Cu2Sc3Mg (P4/mmm) was studied in PET-OMat-S (machine-learned potential), where its elastic constant C44 equals 47.99 GPa, its Poisson's ratio (Hill average) equals 0.299, its longitudinal speed of sound in a polycrystal equals 4.821 km/s, its transverse speed of sound in a polycrystal equals 2.584 km/s and its elastic Debye temperature equals 320.0 K.
Within SevenNet-0 (machine-learned potential), Rh2Ni6La4SiGe7 (I-42m) is found to have an elastic constant C44 of 38.73 GPa, a Poisson's ratio (Hill average) of 0.373, a longitudinal speed of sound in a polycrystal of 4.539 km/s, a transverse speed of sound in a polycrystal of 2.041 km/s and an elastic Debye temperature of 263.7 K.
Cu4Ag3In3Sn2 (R3m) was studied in PET-OMat-S (machine-learned potential), where its elastic constant C44 equals 6.86 GPa, its Poisson's ratio (Hill average) equals 0.403, its longitudinal speed of sound in a polycrystal equals 3.253 km/s, its transverse speed of sound in a polycrystal equals 1.312 km/s and its elastic Debye temperature equals 161.7 K.
Within PET-OMAD-S (machine-learned potential), WY6S12 (R-3) is found to have an elastic constant C44 of 30.52 GPa, a Poisson's ratio (Hill average) of 0.318, a longitudinal speed of sound in a polycrystal of 4.792 km/s, a transverse speed of sound in a polycrystal of 2.477 km/s and an elastic Debye temperature of 293.0 K.
Hf3WSc3N8 (R-3m) was studied in MACE-MPA-0 (machine-learned potential), where its elastic constant C44 equals 137.0 GPa, its Poisson's ratio (Hill average) equals 0.227, its longitudinal speed of sound in a polycrystal equals 6.656 km/s, its transverse speed of sound in a polycrystal equals 3.954 km/s and its elastic Debye temperature equals 571.3 K.
Co3PtNi4 (P4/mmm) was studied in MACE-MPA-0 (machine-learned potential), where its elastic constant C44 equals 131.1 GPa, its Poisson's ratio (Hill average) equals 0.294, its longitudinal speed of sound in a polycrystal equals 5.834 km/s, its transverse speed of sound in a polycrystal equals 3.152 km/s and its elastic Debye temperature equals 461.3 K.
Within PET-MAD-S 1.6 (machine-learned potential), PbAgLa (P63mc) is found to have an elastic constant C44 of 33.94 GPa, a Poisson's ratio (Hill average) of 0.309, a longitudinal speed of sound in a polycrystal of 3.222 km/s, a transverse speed of sound in a polycrystal of 1.694 km/s and an elastic Debye temperature of 186.7 K.
Mn2SnF6 (P-31m) was studied in MACE-MPA-0 (machine-learned potential), where its elastic constant C44 equals 25.06 GPa, its Poisson's ratio (Hill average) equals 0.345, its longitudinal speed of sound in a polycrystal equals 4.876 km/s, its transverse speed of sound in a polycrystal equals 2.370 km/s and its elastic Debye temperature equals 313.5 K.
Within PET-OMat-S (machine-learned potential), Ga4Mn3PdY2 (P-4m2) (remark: doubtful: it relaxed to a cell whose proportions differ from the given one's by over 8%) is found to have an elastic constant C44 of 36.81 GPa, a Poisson's ratio (Hill average) of 0.311, a longitudinal speed of sound in a polycrystal of 3.726 km/s, a transverse speed of sound in a polycrystal of 1.950 km/s and an elastic Debye temperature of 246.5 K.
NbAg3 (Fm-3m) was studied in DFT (PBEsol), where its elastic constant C44 equals 95.79 GPa and its Poisson's ratio (Hill average) equals 0.382.
B2 RuAl (Pm-3m) was studied in optB88-vdW, where its elastic constant C44 equals 117.5 GPa, its Poisson's ratio (Hill average) equals 0.279, its longitudinal speed of sound in a polycrystal equals 6.537 km/s, its transverse speed of sound in a polycrystal equals 3.620 km/s and its elastic Debye temperature equals 501.4 K. In experiments on it, the Poisson's ratio is 0.28 (polycrystal, experimental column of Table 8).
Within SevenNet-l3i5 (machine-learned potential), Ni2NdMgP2 (P-3m1) is found to have an elastic constant C44 of 54.76 GPa, a Poisson's ratio (Hill average) of 0.330, a longitudinal speed of sound in a polycrystal of 5.698 km/s, a transverse speed of sound in a polycrystal of 2.871 km/s and an elastic Debye temperature of 382.7 K.